DFT results

| Crystal | Space group | Case | expt. | Theory | Remark | Result |
|---|---|---|---|---|---|---|
| Sn5O6 | P21/c | - | - | rev-vdW-DF2 | - | effective mass of electrons 0.67 m₀ |
| SrBaF4 | P4/mmm | - | - | HSE06@PBE | - | calculated band gap E<sub>g</sub> 8.5 eV |
| InRuSn<sub>4</sub> | I4/mcm, no. 140 | - | - | SevenNet-l3i5 (machine-learned potential) | - | incompressibility 55 GPa |
| Ti4In2CO | P-3m1 | -1.5% biaxial strain in the (0001) plane, other dimensions held | - | MACE-MPA-0 (machine-learned potential) | - | strain energy E<sub>s</sub> 6.756 meV per atom; half-trace of the in-plane stress tensor (compression negative) -4.975 GPa |
| Ga<sub>4</sub>Al<sub>2</sub>P<sub>3</sub>As<sub>3</sub> | P3m1, no. 156 | uniaxially strained by +1% along [11-20] | - | GFN1-xTB (tight binding) | - | strain energy E<sub>s</sub> 0.591 meV per atom; uniaxial stress σ (positive in tension) 0.866 GPa |
| SnSiO<sub>4</sub> | Cmmm, no. 65 | uniaxially strained by +1% along [001] | - | PBE | without LO-TO splitting | highest Γ-point phonon frequency 799 cm^-1 |
| CrMoN2 | P-3m1 | +0.75% uniaxial strain along [1-100] | - | BLYP | - | density of states within about 0.2 eV of the Fermi energy 0.741 states/eV per atom; mean carrier speed at the Fermi energy 3.992 10⁵ m/s; strain energy E<sub>s</sub> 0.809 meV per atom; uniaxial stress σ (positive in tension) 3.094 GPa |
| HfCoGe<sub>2</sub>Si<sub>2</sub> | C2, no. 5 | P = 5 GPa | - | LDA | - | volume 14 Å³ per atom |
| GeSiO<sub>4</sub> | Cmmm, no. 65 | - | - | PBEsol | - | ε(0) 12 |
| MoW | P3m1, no. 156 | - | - | PET-OMAD-S (machine-learned potential) | - | formation energy 0.4 eV per atom |
| LaYOsMg | F-43m, no. 216 | - | - | PBEsol | without LO-TO splitting | highest Γ-point phonon frequency 249 cm^-1 |
| wurtzite GaN | P63mc | -1.5% biaxial strain in the (0001) plane | unstrained GaN (P63mc): volume 11.52 Å³/atom (diffraction) | PBE | - | volume 11 Å³ per atom |
| Pb<sub>3</sub>ZrTi<sub>2</sub>O<sub>9</sub> | Cm, no. 8 | under biaxial strain of +1% in the (001) plane, other dimensions fixed | - | PBEsol | doubtful | effective mass of electrons 0.92 m₀ |
| InCu<sub>7</sub>O<sub>4</sub> | C2/m, no. 12 | - | - | PBEsol | without LO-TO splitting | highest Γ-point phonon frequency 655 cm^-1 |
| TiSi2TaC4 | P3m1 | - | - | PET-OMAD-S (machine-learned potential) | - | elastic stiffness c44 50.88 GPa |
| Ca<sub>3</sub>H<sub>2</sub>I<sub>4</sub> | I4/mmm, no. 139 | P = 3 GPa | - | PBE | - | calculated band gap E<sub>g</sub> 2.1 eV |
| HfZrSiGeTe8 | - | sheet, +2% uniaxial strain along a shortest lattice vector | - | HSE06@PBE | - | calculated smallest direct gap 1.355 eV |
| SrGeO<sub>2</sub> | - | two-dimensional crystal | - | WC | - | reciprocal of the direction-averaged inverse hole effective mass 1.583 m₀ |
| WRu | P4/mmm, no. 123 | - | - | r2SCAN | - | volume 15 Å³ per atom |
| Pb<sub>2</sub>ZrTiO<sub>6</sub> | I4/m, no. 87 | under biaxial strain of +2% in the (110) plane, other dimensions fixed | - | PBEsol | doubtful | effective mass of electrons 0.85 m₀ |
| Se | P3121 | +2.4% biaxial strain in the (0001) plane | - | revPBE+D3(BJ) | - | strain energy E<sub>s</sub> 3.231 meV per atom; half-trace of the in-plane stress tensor (compression negative) 0.866 GPa |
| orthorhombic MgGeN2 | Pna21 | -0.75% biaxial strain in the (001) plane | - | PBE | - | ε(0) 9 |
| Ag<sub>3</sub>Au<sub>3</sub>Sn<sub>2</sub> | Pm, no. 6 | - | - | PBEsol | - | formation energy -0.1 eV per atom |
| rutile SnO<sub>2</sub> | - | (001) plane strained biaxially by +3.6% | unstrained SnO2 (cassiterite, P42/mnm): density 7 g/cm³ (synthetic); unstrained SnO2 (rutile type, P42/mnm): a = 4.72, c = 3.16 Å | PBEsol | - | cell length a 4.944 angstrom; unit-cell edge length c 3.146 angstrom; ρ<sub>calc</sub> 6.508 g cm⁻³; avg. NN distance r<sub>NN</sub> 2.072 angstrom; d<sub>min</sub>(O–first shell) 2.072 angstrom; maximum distance from O to its first-shell neighbors 2.148 angstrom |
| ζ-Mn<sub>2</sub>N | Pbcn, no. 60 | - | - | PBE | - | maximum distance from Mn to its first-shell neighbors 1.961 angstrom |
| Zn<sub>5</sub>S<sub>3</sub>Se<sub>2</sub> | R3m, no. 160 | - | - | MACE-MPA-0 (machine-learned potential) | - | volume 22 Å³ per atom |
| As<sub>4</sub>PI | P4mm, no. 99 | - | - | rev-vdW-DF2 | - | ρ<sub>calc</sub> 5.226 g cm⁻³; avg. NN distance r<sub>NN</sub> 2.533 angstrom; cell length a 3.546 angstrom; avg. 1NN shell distance (As site) 3.080 angstrom |
| Cd<sub>4</sub>SSe<sub>2</sub>Te | Cm, no. 8 | [010] axis strained by -3%, remaining dimensions unchanged | - | PBE | - | calculated band gap E<sub>g</sub> 0.3 eV |
| TlI | - | sheet, +1.5% biaxial strain in its plane | - | LDA | - | strain energy E<sub>s</sub> 3.009 meV per atom; avg. in-plane σ<sub>2D</sub> (tension > 0) 0.545 N/m |
| TaCo<sub>4</sub>Al | P-3m1, no. 164 | moments aligned ferromagnetically | - | PBE | - | cell length a 4.720 angstrom; unit-cell edge length c 7.617 angstrom; ρ<sub>calc</sub> 10.03 g cm⁻³; avg. NN distance r<sub>NN</sub> 2.441 angstrom |
| SrCaTi<sub>2</sub>O<sub>6</sub> | Fm-3m, no. 225 | - | - | revPBE | - | calculated band gap E<sub>g</sub> 1.9 eV |
| Ga<sub>3</sub>Al<sub>2</sub>Sb<sub>3</sub>Bi<sub>2</sub> | R3m, no. 160 | - | - | PET-OMat-S (machine-learned potential) | - | volume 32 Å³ per atom |